{"formula": "CaSnSiO5", "sg": "C2/c", "xc": "rVV10", "unit-cell parameter a [Å]": 6.748, "length of lattice vector b [Å]": 9.024, "cell parameter along the c axis [Å]": 7.224, "∠(a, c) [deg]": 113.32, "measured": "a = 6.668 Å (X-ray diffraction, on the paper's own axes)"}
{"formula": "layered LiVO2", "sg": "R-3m", "xc": "rVV10", "unit-cell parameter a [Å]": 2.885, "cell parameter along the c axis [Å]": 14.830, "measured": "a = 2.841, c = 14.75 Å (layered)"}
{"formula": "AlB2-type NbB2", "sg": "No. 191", "xc": "PET-OMat (a learned potential that was trained on PBE), at its own relaxed structure and not DFT's", "E_f [eV/atom]": -0.69, "measured": "formation enthalpy = -247 kJ/mol, or -0.854 eV/atom (298 K, oxygen bomb calorimetry)"}
{"formula": "BaNiF4", "sg": "No. 36", "xc": "r²SCAN+U", "calculated bandgap energy [eV]": 5.00}
{"formula": "rock-salt TbN", "xc": "MS2", "compression modulus [GPa]": 174, "measured": "bulk modulus = 176 GPa (high-pressure X-ray powder diffraction to 43 GPa)"}
{"formula": "Pr2Te4O11", "sg": "No. 15", "xc": "PBE0", "remark": "4f levels left out", "calculated bandgap energy [eV]": 5.49}
{"formula": "orthorhombic bixbyite Mn2O3", "xc": "r²SCAN+D3", "spin magnetic moment of Mn [μB]": 3.31, "measured": "ordered moment = 3.5 μB (for Mn, 2 K, neutron powder diffraction)"}
{"formula": "KSbSe2", "sg": "No. 2", "xc": "rVV10", "volume [Å3/atom]": 31.3, "measured": "volume = 30.48 Å³/atom (diffraction)"}
{"formula": "cubic AlAs", "xc": "PBE+D3", "E_f [eV/atom]": -0.42, "measured": "formation enthalpy = -29 kcal/mol"}
{"formula": "Ca3WO6", "sg": "P21/c", "xc": "HSEsol", "calculated bandgap energy [eV]": 4.75, "measured": "band gap = 3.6 eV (powder, diffuse reflectance)"}
{"formula": "orthorhombic CsPbBr3", "sg": "No. 62", "xc": "HSE06", "modulus of elasticity in shear (isotropic) [GPa]": 7.00, "effective isotropic Young modulus Y [GPa]": 18.6, "isotropic Poisson's ratio": 0.328, "elastic constant C11 [GPa]": 28.2, "elastic constant C12 [GPa]": 10.6, "elastic constant C13 [GPa]": 16.8, "measured": "Young's modulus = 15.8 GPa"}
{"formula": "HoB2", "sg": "No. 191", "xc": "r²SCAN+D4", "E_f [eV/atom]": -0.71}
{"formula": "SrO2", "sg": "I4/mmm", "xc": "LDA", "calculated minimum direct band gap [eV]": 2.53}
{"formula": "RbAuCl4", "sg": "C2/c", "xc": "vdW-DF-cx", "E_f [eV/atom]": -1.07, "measured": "formation enthalpy = -614 kJ/mol (isoperibol solution calorimetry)"}
{"formula": "half-Heusler HoNiSb", "xc": "r²SCAN0", "E_f [eV/atom]": -1.11}
{"formula": "linnaeite (Co3S4)", "xc": "r²SCAN+D3", "volume [Å3/atom]": 14.8, "measured": "volume = 14.91 Å³/atom (diffraction)"}
{"formula": "PbVO3Cl", "sg": "No. 62", "xc": "PBE+U", "E_f [eV/atom]": -2.01}
{"formula": "L10 PtHg", "xc": "r²SCANh", "unit-cell parameter a [Å]": 2.995, "cell parameter along the c axis [Å]": 3.898, "measured": "a = 2.971, c = 3.825 Å (diffraction)"}
{"formula": "zinc-blende InP", "sg": "F-43m", "xc": "LDA", "remark": "of the electrons alone, at long wavelengths", "refractive index": 3.41, "birefringence": 0.000, "measured": "refractive index = 3.17 (at 1500 nm)"}
{"formula": "KNb3O8", "sg": "No. 63", "xc": "r²SCAN+rVV10", "E_f [eV/atom]": -2.88}
{"formula": "ThO2", "sg": "Fm-3m", "case": "on the r2SCAN structure", "xc": "HISS", "calculated bandgap energy [eV]": 6.88, "measured": "band gap = 5.4 eV (fluorite (cubic), single crystal, spectroscopic ellipsometry)"}
{"formula": "hcp Hf", "sg": "P63/mmc", "xc": "PET-OMat, Reuss's bound at 300 K, on a structure that the potential relaxed and DFT didn't", "compression modulus [GPa]": 103, "measured": "bulk modulus = 109 GPa (300 K)"}
{"formula": "Cu2CdSiS4", "sg": "Pmn21", "xc": "HSEsol", "unit-cell parameter a [Å]": 7.561, "length of lattice vector b [Å]": 6.418, "cell parameter along the c axis [Å]": 6.201, "measured": "a = 7.6, b = 6.48, c = 6.25 Å (diffraction, on the paper's own axes)"}
{"formula": "akimotoite (MgSiO3)", "xc": "RPBE", "unit-cell parameter a [Å]": 4.818, "cell parameter along the c axis [Å]": 13.869, "measured": "a = 4.728, c = 13.559 Å (ilmenite type)"}
{"formula": "orthorhombic PdSe2", "xc": "rVV10", "volume [Å3/atom]": 22.4, "measured": "volume = 21.20 Å³/atom (diffraction)"}
{"formula": "BaHgSe2", "sg": "No. 26", "case": "structure from r2SCAN with the rVV10 vdW correction", "xc": "DD-RSH-CAM with spin-orbit coupling", "calculated bandgap energy [eV]": 1.82, "measured": "band gap = 1.56 eV (optical diffuse reflectance spectroscopy)"}
{"formula": "AlB2-type VB2", "sg": "No. 191", "xc": "GGA-PBE", "modulus of elasticity in shear (isotropic) [GPa]": 242, "effective isotropic Young modulus Y [GPa]": 566, "isotropic Poisson's ratio": 0.169, "elastic constant C11 [GPa]": 682, "elastic constant C12 [GPa]": 121, "elastic constant C13 [GPa]": 126, "measured": "Young's modulus = 510 GPa"}
{"formula": "cubic Laves phase HoIr2", "xc": "GGA-PBE", "volume [Å3/atom]": 18.0, "measured": "volume = 17.60 Å³/atom (diffraction)"}
{"formula": "NiAs-type NiS", "xc": "vdW-DF-cx", "spin magnetic moment of Ni [μB]": 0.00, "measured": "ordered moment = 1.7 μB (NiAs type, for Ni, low-temperature phase, approximate)"}
{"formula": "Li2Pd3B", "sg": "No. 212", "xc": "r²SCAN+rVV10", "E_f [eV/atom]": -0.42}
{"formula": "Heusler Co2TiSi", "xc": "MS2", "spin magnetic moment of Co [μB]": 1.08, "spin magnetic moment of Ti [μB]": 0.04}
{"formula": "Ta2AlC MAX phase", "xc": "r²SCAN", "cohesive energy (E_c) [eV/atom]": 7.37}